Computed values

Within LDA, ordered Ba0.5Sr0.5Mg2As2 [No. 12] is found to have an arithmetic mean of the Voigt and Reuss shear moduli of 38.00 GPa, a polycrystalline Young's modulus (Hill) of 92.27 GPa, a highest zone-center phonon frequency of the computed cell of 309.1 cm⁻¹, a VRH Poisson's ratio of 0.214, a vL (polycrystal) of 5.005 km/s and a transverse acoustic velocity vT in polycrystalline form of 3.019 km/s. Ti4Ta4SiGe3 [Amm2] was studied in r²SCAN (remark: without LO-TO splitting), where its highest-frequency Γ mode without LO–TO splitting equals 368 cm⁻¹. CoPSe [No. 198] was studied in r²SCAN, where its computed Eg equals 1.10 eV. Within HSE06, the manganese vanadium oxide Mn3V2O8 [No. 2] is found to have a net spin moment of 1.15 Bohr magnetons per atom. Within PBEsol0+SOC, the potassium silver iridium hydride K2AgIrH6 [No. 164] is found to have a bulk modulus B0 of 24 GPa. AlGe2Sb [No. 122] (+1.6% biaxial strain in the (001) plane) was studied in HSE06 (remark: without LO-TO splitting), where its highest-frequency Γ mode without LO–TO splitting equals 360 cm⁻¹. Within r²SCAN, L12 Ti3Al is found to have a DOS near EF (about ±0.2 eV) of 0.972 states/eV per atom, an intraband plasma frequency ωp (isotropic average) of 3.288 eV and a bulk resistivity × MFP, directional mean of 12.30 10⁻¹⁶ Ω m². MgCu2SiS4 [No. 31] was studied in HSE06, where its volume per atom equals 19.0 Å^3/atom. When it is measured, the volume is 18.83 Å³/atom (293 K, diffraction). PdCu4In intermetallic [No. 216] was studied in PBEsol (remark: without LO-TO splitting), where its highest-frequency Γ mode without LO–TO splitting equals 344 cm⁻¹. the calcium yttrium scandium sulfide Ca4YScS6 [No. 12] (on the lattice of Ca4YScSe6) was studied in WC, where its computed Eg equals 0.00 eV. Within r²SCAN, ordered In0.5Al0.5N [No. 156] (-1.6% uniaxial strain along [1-100]) is found to have a min. optical phonon freq. at Γ (imag. as negative) of 148.3 cm⁻¹, an orientation-averaged phonon thermal conductivity at room temperature of 95.29 W/(m·K), a κph(300 K) perpendicular to the c axis of 105.0 W/(m·K), a c-axis phonon thermal conductivity κph at room temperature of 75.82 W/(m·K) and an isotropic average of the lattice thermal conductivity tensor at room temperature in the absence of isotopic disorder of 96.34 W/(m·K). Within r²SCAN, Ga3AlP3N [No. 25] is found to have a ρ of 4.072 g/cm^3, a mean distance to the closest neighbouring atom of 2.166 Å, a cell parameter a of 3.655 Å, a lattice parameter b of 7.428 Å, a c of 5.152 Å and a mean N–neighbor distance (4 nearest neighbors) of 2.029 Å. Zr3AgZn2 [P4/mmm] (-1.6% biaxial strain in the (001) plane) was studied in r²SCAN, where its DOS near EF (about ±0.2 eV) equals 0.594 states/eV per atom, its E_strain equals 2.150 meV per atom and its mean in-plane normal stress in the tension-positive convention equals -0.913 GPa. Within PBEsol, RbScPH [No. 186] is found to have a volume per atom of 25.3 Å^3/atom. Within r²SCAN, ordered Ge0.75Sn0.25 [No. 166] (remark: metallic, and in good metals electrons carry most of the heat; the lattice part leaves out scattering by electrons, so may be too high) is found to have a min. optical phonon freq. at Γ (imag. as negative) of 40.45 cm⁻¹, an orientation-averaged phonon thermal conductivity at room temperature of 23.36 W/(m·K), a κph(300 K) perpendicular to the c axis of 25.61 W/(m·K), a c-axis phonon thermal conductivity κph at room temperature of 18.88 W/(m·K) and an isotropic average of the lattice thermal conductivity tensor at room temperature in the absence of isotopic disorder of 25.58 W/(m·K). NaScTiPbO6 [R3] was studied in PBEsol+DMFT, where its computed Eg equals 3.58 eV.